DFT results

When Sn substituting for Al in UAl3 (Pm-3m) (1 in 24) is calculated with DFT (PBEsol) (remark: not the ground state), the substitution energy E_sub is -0.2 eV.

When rhombohedral Hg2Zn3Te5 (No. 160) is calculated with HSE06 hybrid DFT, the calculated E_gap is 0.9 eV.

When tetragonal MoWIr2Rh6Ni6 (No. 121) is calculated with r2SCAN meta-GGA, the density is 13.11 g cm⁻³, the average nearest-neighbor distance is 2.619 Å, the a-axis length is 5.243 Å, the unit-cell parameter c is 15.06 Å, the average distance from Mo to its 12 nearest neighbors is 2.645 Å and the average distance from W to its 12 nearest neighbors is 2.642 Å.

When a neutral arsenic interstitial in orthorhombic AuAsTe (No. 62) (24-atom cell, from the pure elements) is calculated with revTPSS (remark: doubtful: it includes the strain energy of another functional's geometry), the defect formation enthalpy ΔH_f is 0.6 eV.

We ran DFT (PBEsol) on silicon-site beryllium (site 1 of 2) in kyanite (Al2SiO5) (No. 2) (1 in 4) and found that its substitution energy E_sub is 5.9 eV.

We ran DFT (PBEsol) on the hexagonal PdTe (10-10) surface (3.6 Å film) and found that its DOS near E_F (about ±0.2 eV) is 0.608 states/eV per atom.

We ran vdW-DF2 on iridium-site silver (site 2 of 2) in orthorhombic MoIr2 (No. 62) (1 in 16) and found that its DOS near E_F (about ±0.4 eV) is 0.660 states/eV per atom.

We ran optB88-vdW on neutral antisite scandium on the iridium sublattice in cubic ScIrNiIn (No. 216) (32-atom cell) and found that its DOS near E_F (about ±0.4 eV) is 0.639 states/eV per atom.

We ran GW (G0W0 from r2SCAN) on Fe substituting for Si in Bi2Si3O9 (P63/m) (1 in 6) (remark: doubtful) and found that its calculated widest gap in the density of states around E_F is 2.378 eV.

We ran HSE06 hybrid DFT on the (100) surface of Be2Nd2SiO7 (P-421m) (3.7 Å film) and found that its max. atomic spin moment m_s is 2.833 Bohr magnetons.

We ran r2SCAN meta-GGA on Hf substituting for Ba in Ba2Nb5O9 (P4/mmm) (1 in 4) and found that its a-axis length is 4.196 Å, its unit-cell parameter c is 12.02 Å, its average distance from the impurity site to the 12 nearest atoms is 2.791 Å and its relative change in volume per atom is -1.033 %.

Experiment gives InSe (P-6m2) a band gap of 1.31 eV (4 K, near-band-edge photoluminescence peak). When ε-InSe (No. 187) is calculated with HSE06+D3, the calculated widest gap in the density of states around E_F is 1.228 eV and the calculated HOMO-LUMO energy gap ΔE_HL is 1.228 eV.